With r2SCAN, we obtain for LiBeSc2Ti4N7 (space group R3m, no. 160) a theoretical band gap Eg of 0.00 eV.
Calculations on ZnInGaGeAs4 (space group I-4, no. 82) with G0W0@r²SCAN yield an n-type Fermi surface complexity factor Nv*K* from G0W0 of 0.9, a smallest principal electron effective mass (G₀W₀) of 0.05 m_0, an electron effective mass m* from one-shot GW along the axis of largest mass of 0.06 m_0, an assured n-type complexity factor calculated with G0W0 of 0.9 and an assured electron density-of-states effective mass (G0W0) of 0.05 m_0.
With Boltzmann transport at a constant relaxation time (r²SCAN's bands fitted to HSE06's, with spin-orbit coupling), we obtain for Cs4CdGa12Sb6P4 (space group I-43m) (temperature: 300, bands: hse06, doping: 19) a p-type Seebeck coefficient S (10¹⁹ cm⁻³, 300 K, CRTA) of 355 μV K⁻¹, a conductivity mass of holes (p = 10¹⁹ cm⁻³, T = 300 K) of 0.85 m_0, a Nv*K* for 10¹⁹ holes/cm³ at T = 300 K of 2.5, a peak thermoelectric power factor (PF) for holes at 300 K with a constant relaxation time of 10 fs of 10.1 μW/(cm K²), a p-type PF_max (best axis, 300 K, τ = 10 fs) of 10.1 μW/(cm K²) and a best-to-worst-axis S²σ ratio at 300 K, at the hole concentration that maximizes the best-axis S²σ of 1.0.
Calculations on CsTlNi2Cr3O12 (space group P213) with r²SCAN+U yield a theoretical band gap Eg of 2.81 eV.
Calculations on SbSe (space group R-3m, no. 166) with rev-vdW-DF2 yield a net spin moment of 0.00 μB per atom.
Calculations on SiP (space group R3m, no. 160) with HSE06 yield a theoretical band gap Eg of 0.88 eV. In experiments on SiP (Cmc21), the band gap is 1.71 eV.
With DD-RSH-CAM with spin-orbit coupling, we obtain for Cu2BeTiSe4 (space group P-42m) a theoretical excess of the smallest direct bandgap over the fundamental bandgap at the DD-RSH-CAM level of 0.30 eV.
With r²SCAN+rVV10, we obtain for TbCuTe2 (space group P3m1) an incompressibility of 58 GPa.
Calculations on K2Ge2O3 (space group I213) (carriers: both) with full matrix elements in PBEsol, on HSE06's bands yield an electron mobility μe (full matrix elements) of 32 cm²/Vs and a hole mobility μh (full matrix elements) of 160 cm²/Vs.
With r²SCAN+rVV10, we obtain for the (130) surface of CsPrMgS3 (space group Cmcm) a specific surface energy of 0.48 J m⁻².
Calculations on InMo3Tc3Se8 (space group R3) with r2SCAN yield a r2SCAN high-frequency relative permittivity of 17.32.
With r2SCAN, we obtain for the (10-17) surface of CdGe8S (space group R3m) a specific surface energy of 0.96 J m⁻².
Calculations on ordered GaGe0.75Si0.25O2N (space group P2, no. 3) (temperature: 300, bands: hse06, carriers: electrons, doping: 19) with strained cells' stresses (r²SCAN) yield a longitudinal modulus used as AMSET input of 345 GPa.
With r²SCAN+rVV10, we obtain for Dy3BeZrS7 (space group P63) a volumetric mass density of 5.46 g/cc, a decomposition energy (negative if stable) of 104 meV per atom and a density of states at the Fermi level of 0.25 per eV per atom.
Calculations on LuAgMg4S6 (space group Fddd, no. 70) (temperature: 300) with Boltzmann equation in r²SCAN yield an average κL (r2SCAN, 300 K) of 1.65 W/m·K, a worst-direction phonon thermal conductivity kph at 300 K (Boltzmann transport, r2SCAN) of 1.56 W/m·K, a ratio of maximum to minimum directional lattice thermal conductivity at 300 K from the Boltzmann transport equation with the r2SCAN functional of 1.10 and a mean relative phonon linewidth at 300 K (r2SCAN) of 4.4 %.
Calculations on Ca2ZnAs2 (space group Cmc21, no. 36) with HSE06 yield a net spin moment of 0.00 μB per atom.